Simulation summary

Calculations on Al3 As1 P2 (P3m1, trigonal) with DFT-r2SCAN yield a volume of 21 Å³/atom.

With PET-OMAD-S (machine-learned potential), we obtain for rock-salt YSe (Fm-3m, cubic) a volume of 23 Å³/atom. As measured, it has a volume of 23.19 Å³/atom (diffraction).